DFT results

[MACE-MPA-0 (machine-learned potential)] PbBeSnTe3 (space group Imm2, No. 44): average volume per atom = 30.2 A^3/atom
[ωB97X] Rb2O (space group P42/mnm): average volume per atom = 30.3 A^3/atom; vs lab value: Rb2O (Fm-3m): volume = 25.52 Å³/atom (diffraction)
[LDA] B2 MgY (space group Pm-3m): average volume per atom = 25.4 A^3/atom; vs lab value: volume = 27.20 Å³/atom (diffraction)
[PET-OMat-S (machine-learned potential)] MgAu2O4 (space group I41/a, No. 88): average volume per atom = 12.3 A^3/atom
[PBEsol] Pb2Sn2HgS5 (space group Cm, No. 8): average volume per atom = 24.5 A^3/atom
[r2SCAN] Mg3Ge2CN6 (space group C2/m, No. 12): average volume per atom = 12.2 A^3/atom
[PBEsol] ordered CdW0.5Mo0.5N2 (space group P-6m2, No. 187): average volume per atom = 11.2 A^3/atom
[HSE06] ordered PtGeTe0.5S0.5 (space group P21, No. 4), at 5 GPa: average volume per atom = 18.2 A^3/atom
[LDA] alpha-silver gallium oxide (space group R-3m, No. 166), -3% uniaxial strain along [0001]: average volume per atom = 11.6 A^3/atom; vs lab value: unstrained AgGaO2 (Pna21): volume = 13.59 Å³/atom (293 K, diffraction)
[r2SCAN] K2SnCl2I4 (space group C2/m, No. 12): average volume per atom = 37.9 A^3/atom
[r2SCAN] MgLiAgTiSe4 (space group I-4, No. 82): average volume per atom = 25.4 A^3/atom
[MACE-MPA-0 (machine-learned potential)] Hg2Cd3 (space group C2/m) (remark: doubtful: it relaxed to a cell whose proportions differ from the given one's by over 8%): average volume per atom = 24.0 A^3/atom
[MACE-MPA-0+D3(BJ) (machine-learned potential)] TlGaO2Cl2 (space group C2/c): average volume per atom = 18.9 A^3/atom
[HSE06] HfZr2Ag (space group P4/mmm, No. 123): average volume per atom = 21.6 A^3/atom
[PBEsol] alumina (Al2O3) (space group Cmc21, No. 36), +3% biaxial strain in the (001) plane: average volume per atom = 13.8 A^3/atom; vs lab value: unstrained Al2O3 (R-3c): volume = 8.48 Å³/atom (diffraction)
[r2SCAN] magnesium hexafluorozirconate (MgZrF6) (space group C2/m, No. 12) (remark: doubtful: the cell's symmetry or starting geometry may have kept it from a lower structure): average volume per atom = 15.9 A^3/atom